PbSe2 (P42/mnm); PBEsol (remark: without LO-TO splitting); highest Γ-point phonon frequency: 158 cm^-1
D022 vanadium trialuminide (No. 139), applied [100]–[001] shear of +4.5%; HSE06; electronic DOS in a window of about ±0.2 eV centered on the Fermi energy: 0.142 states/eV per atom; strain energy Es: 10.34 meV atom⁻¹; shear stress component: 5.134 GPa
VMo4 (No. 166); PET-OMat-S (machine-learned potential); formation enthalpy: -0.08 eV per atom
Sc2InC (No. 166); SevenNet-0 (machine-learned potential); wavenumber of the lowest-lying optical phonon at the Brillouin zone centre (negative if imaginary): 66.73 cm^-1
Cs2ThI2Br4 (No. 12); PBEsol (remark: doubtful); direction-averaged hole mass mh (harmonic mean): 1.739 m0
Lu2Si2O7 (C2/m), -1.5% biaxial strain in the (100) plane; PET-MAD-S 1.6 (machine-learned potential); cell volume per atom: 12.3 Å3/atom [lab value: unstrained Lu2Si2O7 (C2/m): volume = 12.51 Å³/atom (293 K, diffraction)]
Sr2SSe (No. 123); r2SCAN; cell volume per atom: 29.3 Å3/atom
Cu2InGaTe4 (I-4); r2SCAN+D3(BJ) (remark: doubtful); average high-frequency dielectric constant: 9.052; n_avg (long-wavelength limit, mean over directions): 3.009
GeSi3C3Sn (No. 38); PET-OMat-S (machine-learned potential); Debye temperature from elastic wave velocities: 599.3 K
Mo2IrNi (No. 65); PBEsol; incompressibility: 300 GPa
In2AlGaAs2Sb2 (No. 6); r2SCAN; theoretical density: 5.213 g/cm³; average distance from each atom to its closest neighbor: 2.579 angstrom; lattice constant a: 6.126 angstrom; unit-cell parameter b: 4.318 angstrom; cell length c: 8.665 angstrom; conventional-cell β: 90.01 degrees
LiGaSnS4 (No. 82); PBEsol; incompressibility: 27 GPa
Ti4CoPd (Cmmm); HSE06; incompressibility: 162 GPa
Ga3AlPAs3 (No. 25), (001) in-plane biaxial strain of +1.5%; HSE06; calculated band gap: 1.70 eV
zinc-blende germanium carbide; PET-MAD-S 1.6 (machine-learned potential); cell volume per atom: 11.9 Å3/atom
full-Heusler Co2FeAl, (001) in-plane biaxial strain of -1%; LDA; cell volume per atom: 10.7 Å3/atom